According to GGA-PBEsol, Y2HfN2S2 (I4/mmm) (on the lattice of La2HfN2S2) has a calculated direct band gap of 0.731 eV. At the GGA-PBEsol level, intermetallic Ta₂TiNb₁₂ (I4/m) (ε_[001] = -0.75%, uniaxial) shows an average volume per atom of 17 Å^3/atom. At the HSE06+D3 level, C₁₄H₁₄Cl₂N₂O₄Pt (C2/c) (1.5 GPa) shows an average volume per atom of 10 Å^3/atom. When C14H14Cl2N2O4Pt (C2/c) at ambient pressure is measured, the volume is 10.99 Å³/atom (150 K, diffraction). At the GGA-PBEsol level, Co₄AsP₃O₄ (Cm) shows an electron effective mass of 0.87 m₀. According to GFN1-xTB (tight binding), In6NP4As (P3m1) has an average volume per atom of 25 Å^3/atom. According to GGA-PBEsol, Zn₅S₂SeTe₂ (Cm) has an electron effective mass of 0.11 m₀. At the HSE level, intermetallic CoSn (P2₁/c) (remark: doubtful: it includes the strain energy of another functional's geometry) shows an enthalpy of formation of 0.4 eV/atom. In experiments on CoSn (P6/mmm), the formation enthalpy is -30.1 kJ/mol (298 K). At the HSE level, GeSi₄C₂ (R3m) (under biaxial strain of +0.5% in the (0001) plane) shows a calculated band gap Eg of 0.0 eV. According to SevenNet-0 (machine-learned potential), NaBiSTe (R3m) has a bulk modulus B of 28 GPa. According to HSE03, intermetallic Co₂Ag₂Ru (I4mm) has a calculated band gap Eg of 0.0 eV. At the mBJ level, Ca₃MgS₄ (calcium magnesium sulfide) (Cmmm) shows a strong-absorption edge at α = 10 × 10⁴ cm⁻¹ of 4.480 eV, a 589 nm reflectivity of 14.04 %, an index of refraction at 589 nm of 2.198, a k (589 nm) of 0.000, an index of refraction at 193 nm of 2.521 and a k (193 nm) of 1.203. At the GGA-PBEsol level, intermetallic Cu₄AuSn (C2) shows a calculated band gap Eg of 0.0 eV. According to r²SCAN, intermetallic Pd₁₂AuSn₃ (P4/mmm) has an average volume per atom of 16 Å^3/atom. According to rev-vdW-DF2, N (P21) (at 4 GPa) has a calculated band gap Eg of 6.0 eV. Experiment gives N2 (Pa-3) an optical gap of 8.5 eV (film, 6 K, VUV absorption). At the HISS level, intermetallic Ag₁₃In₃ (Amm2) (ε_[100] = -1%, uniaxial) shows a calculated band gap Eg of 0.0 eV. At the SevenNet-l3i5 (machine-learned potential) level, Au₃AsSe₃ (R3c) shows a bulk modulus B of 26 GPa. According to r²SCAN, La₂Au₃Al₄Ge (lanthanum gold aluminum germanide) (P4̄m2) (uniaxial ε_[100] = -3%, ε⊥ = 0) has a ⟨dNN⟩ of 2.687 Å, a minimum first-shell distance around Au of 2.480 Å and a distance from Au to its farthest first-shell neighbor of 2.599 Å. According to TPSS, ScVNO (P4/mmm) has a net spin moment of 0.0 μ_B/atom. According to HSE, Rb3SF (Pm-3m) has an a-axis lattice constant of 5.338 Å, a ρ of 3.357 g/cc and a ⟨dNN⟩ of 2.890 Å. According to PET-MAD-S 1.6 (machine-learned potential), intermetallic Mg₃Ag₄Al (I4/mmm) (remark: without LO-TO splitting) has a highest optical phonon frequency at Γ of 260 cm-1. According to BEEF-vdW, intermetallic TiAlCu₃ (R3m) (R3m configuration, 50% heteroatomic pairs) (remark: doubtful: it includes the strain energy of another functional's geometry) has an enthalpy of formation of -0.1 eV/atom. According to WC, silica (I4/m) (in the GeO₂ lattice) has a calculated band gap Eg of 3.7 eV. Experiment gives unstrained SiO2 (hexagonal, P3121) a band gap of 8.9 eV (direct). According to HSE, Mo2RhNi5 (Amm2) (remark: doubtful: it includes the strain energy of another functional's geometry) has an enthalpy of formation of 0.1 eV/atom. According to HLE17, intermetallic TaAl (P4/mmm) (in the TaRu lattice) has a calculated band gap Eg of 0.0 eV. When unstrained TaAl (phase not stated) is measured, the band gap is 0 eV (metallic, no gap). At the HSE level, CsCuO (cesium copper oxide) (I4/mmm) shows a calculated band gap Eg of 2.5 eV. According to PET-OMat-S (machine-learned potential), NdCuCoP2 (I-4m2) has a lowest zone-centre optic mode frequency (negative when imaginary) of 112.3 cm-1. At the GGA-PBEsol level, Hf₂PdP (hafnium palladium phosphide) (Cmcm) shows an average volume per atom of 18 Å^3/atom. At the MS-PBEl level, K2UO4 (Cmmm) shows an average volume per atom of 22 Å^3/atom. When K2UO4 (I4/mmm) is measured, the volume is 17.62 Å³/atom (diffraction). According to r²SCAN, Ca₃YNP₂ (Immm) (ε_[001] = +0.75%, uniaxial) has an average volume per atom of 22 Å^3/atom. At the BEEF-vdW level, Sr₃Ta₂O₃S₄ (P6₃) (in the Ba₃Ta₂O₃S₄ lattice) shows a density of states N(E) averaged over approximately EF ± 0.4 eV of 0.289 states/eV per atom. At the GW (G₀W₀@r²SCAN) level, MnGa₂S₂Se₂ (P1) shows a calculated band gap Eg of 3.0 eV. According to MACE-MPA-0 (machine-learned potential), scandium dioxide (Fm3̄m) has an average volume per atom of 11 Å^3/atom.